Calculated properties

Task: estimate the PBE result for m-lithium zirconate (-1% equibiaxial strain in (001)).
Answer: mean atomic volume 10.2 Å^3/atom

Task: estimate the r2SCAN result for ordered InP₀.₅As₀.₅ (#115) (uniaxial strain ε = +3% along [001]).
Answer: mean atomic volume 27.3 Å^3/atom

Task: estimate the PBEsol result for MnFe₂Pt₄Ni₅ (#47).
Answer: mean atomic volume 12.4 Å^3/atom

Q: What does PBEsol give for AgInFe₂Te₄ (#121) (+0.75% equibiaxial strain in (001))?
A: The mean atomic volume is 28.9 Å^3/atom.

Q: What does GFN1-xTB (tight binding) give for AlB₃N₄ (#44) (remark: doubtful: it relaxed to a cell whose proportions differ from the given one's by over 8%)?
A: The mean atomic volume is 11.6 Å^3/atom.

Task: estimate the r2SCAN result for CsCl-type sodium iodide.
Answer: mean atomic volume 33.0 Å^3/atom
In experiments on NaI (Fm-3m), the volume is 33.90 Å³/atom (diffraction).

Task: estimate the PBEsol result for NaFeN (P63mc) (-1% biaxial strain in the (10-10) plane).
Answer: mean atomic volume 12.3 Å^3/atom

Q: What does r2SCAN give for D022 niobium trialuminide (uniaxial strain ε = +1.2% along [001])?
A: The mean atomic volume is 15.9 Å^3/atom.

Task: estimate the LDA result for SnS (tin monosulfide) (#194).
Answer: mean atomic volume 23.0 Å^3/atom
Experiment gives SnS (Pnma) a volume of 24.31 Å³/atom (diffraction).

Task: estimate the PBEsol result for CdLaScO4 (I4mm).
Answer: mean atomic volume 14.2 Å^3/atom

Q: What does PBE give for LaTaP₂F₂ (#166)?
A: The mean atomic volume is 19.3 Å^3/atom.

Task: estimate the PBE result for ordered Sn₁.₅Ge₁.₅As₄ (#166).
Answer: mean atomic volume 25.5 Å^3/atom

Q: What does optB88-vdW give for AlInGa₂Sb₄ (#16)?
A: The mean atomic volume is 26.5 Å^3/atom.

Q: What does SevenNet-0 (machine-learned potential) give for BiVO₄ (bismuth vanadate) (#115) (remark: doubtful: it relaxed to a cell whose proportions differ from the given one's by over 8%)?
A: The mean atomic volume is 12.4 Å^3/atom.
Measurements on BiVO4 (Pbcn) find a volume of 13.51 Å³/atom (diffraction).

Q: What does MACE-MPA-0 (machine-learned potential) give for RhCu₃Al₈ (#5) (-1.2% equibiaxial strain in (001))?
A: The mean atomic volume is 14.9 Å^3/atom.

Q: What does LDA give for AgIn (#187) (uniaxial strain ε = +2% along [112̄0])?
A: The mean atomic volume is 19.5 Å^3/atom.